DFT results

PET-MAD-S 1.6 (machine-learned potential) predicts that Al5As4Sb (space group I-4m2) has a volume per atom of 24.2 A^3/atom.
HSE06 gives Nb2Co3Cu (space group R-3m, #166) (remark: doubtful: the cells may be in different spin or electronic states, so their differences needn't come from the stated change) a frequency of the lowest Γ-point optical mode (negative values denote imaginary frequencies) of -67.36 cm^-1.
r2SCAN+rVV10+SOC predicts that Pb2MnI6 (space group P-31m) has a calculated bandgap energy of 2.23 eV.
PET-OMat-S (machine-learned potential) gives KNaCu2Br4 (space group I222) a volume per atom of 31.2 A^3/atom.
DD-r2SCANH predicts that ZnO (+1.6% equibiaxial strain in (10-10)) has a calculated bandgap energy of 2.61 eV. Experimentally, unstrained ZnO (wurtzite, P63mc) has a band gap of 3.2 eV.
LDA gives L12 HfIr3 a near-Fermi-level density of states (DOS, window half-width ≈ 0.2 eV) of 0.672 states/eV per atom and an average vF of 5.238 10⁵ m/s.
HSE06 gives CdN6 (space group C2, #5) a calculated bandgap energy of 3.49 eV.
WC predicts that Na2PtSe2 (space group Cmc2_1, #36) (remark: doubtful: it includes the strain energy of another functional's geometry) has a ΔEf of -0.80 eV atom⁻¹.
HSE06 gives Fe6SnGe (space group P4/mmm, #123) a frequency of the lowest Γ-point optical mode (negative values denote imaginary frequencies) of -133.5 cm^-1.
PET-OMAD-S (machine-learned potential) gives Sc2Se3 (space group P2_1/m, #11) a Hill shear modulus of 23.01 GPa, a Young's modulus (Voigt–Reuss–Hill average) of 57.10 GPa, a Poisson's ratio (Voigt–Reuss–Hill average) of 0.241, a polycrystalline longitudinal elastic wave velocity vl of 3.834 km/s, a transverse sound velocity vt of the polycrystalline aggregate of 2.240 km/s and a Debye temperature from elastic constants of 257.6 K.
LDA gives trigonal FeGa2S4 a volume per atom of 17.7 A^3/atom. As measured, it has a volume of 19.91 Å³/atom (diffraction).
PBEsol predicts that alpha-Ga2O3 (space group R-3c) (+4.5% uniaxial strain along [1-100]) has a calculated minimum direct band gap of 2.632 eV. When unstrained Ga2O3 (corundum, R-3c) is measured, the smallest direct gap is 5.32 eV.
vdW-DF3-opt2 predicts that YGa3 (space group Pm-3m, #221) has a near-Fermi-level density of states (DOS, window half-width ≈ 0.2 eV) of 0.414 states/eV per atom and an average vF of 7.456 10⁵ m/s.
MACE-MPA-0 (machine-learned potential) predicts that CsVTe3 (space group C222_1, #20) (remark: doubtful: it relaxed to a cell whose proportions differ from the given one's by over 8%; without LO-TO splitting) has a maximum zone-center phonon frequency (no LO-TO splitting) of 227 cm^-1.
PBEsol predicts that KSeO2Cl (space group P2_1/m, #11) has a mean first-shell distance at the Cl site of 2.640 Å.
HSE06 gives InGaSb2 (space group I-42d) a hole effective mass (harmonic mean over directions) of 0.062 m_0. As measured, Ga0.5In0.5Sb (alloy, F-43m) has a hole mass of 0.23 m_e (polycrystal, 2.8e+18 carriers per cm³, 300 K, p-type, infrared reflectivity).